B2O3 (space group P-4n2) | HSE06 | computed direct gap Eg^dir: 7.02 eV | crystal density: 1.77 g/cm^3; vs experiment: B2O3 (amorphous, vitreous): density 1.8766 g/cm³ (273 K)
SrSO4 (space group Cmcm) | HSE06 | computed direct gap Eg^dir: 7.99 eV | crystal density: 3.45 g/cm^3 | energy above the convex hull of competing phases: -305 meV atom⁻¹; vs experiment: SrSO4 (celestine, Pnma): density 4 g/cm³
orthorhombic AgInS2 | HSE06 | computed direct gap Eg^dir: 1.61 eV; vs experiment: band gap 1.96 eV (orthorhombic, single crystal)
Tl2MoCl6 (space group I4/mmm) | r2SCAN+U | computed direct gap Eg^dir: 1.38 eV
IrSCl (space group P21/m) | r2SCAN+rVV10 | computed direct gap Eg^dir: 1.26 eV
TaNbH2Se4 (space group P-6m2) | HSE06 | computed direct gap Eg^dir: 2.57 eV
KB2F7 (space group R-3m) | PBE0 | computed direct gap Eg^dir: 10.58 eV | crystal density: 1.46 g/cm^3 | energy above the convex hull of competing phases: 13 meV atom⁻¹
Cs5K5Te2Se3 (space group R3m) | PBE | computed direct gap Eg^dir: 1.76 eV
cubic Na3SbS4 | r²SCAN | computed direct gap Eg^dir: 2.43 eV
AgI3 (silver iodide) (space group R-3m) | HSE06 | computed direct gap Eg^dir: 0.74 eV
Ga2ZrI6 (gallium zirconium iodide) (space group R-3) | HSE06 | computed direct gap Eg^dir: 1.72 eV
HfNbO4 (hafnium niobium oxide) (space group P-1) | r2SCAN+D4 | computed direct gap Eg^dir: 1.05 eV
K2LaS4Cl (space group I-42d) | HSE06 | computed direct gap Eg^dir: 3.61 eV
vacancy-ordered double perovskite Rb2SnCl6 | HSEsol | computed direct gap Eg^dir: 3.97 eV | crystal density: 3.23 g/cm^3 | energy above the convex hull of competing phases: -132 meV atom⁻¹; vs experiment: optical gap 4.42 eV (powder, diffuse reflectance)
NbSiO4 (space group I41/amd) | r²SCAN | computed direct gap Eg^dir: 1.21 eV
palmierite-type Ba3Nb2O8 | r²SCAN | computed direct gap Eg^dir: 5.40 eV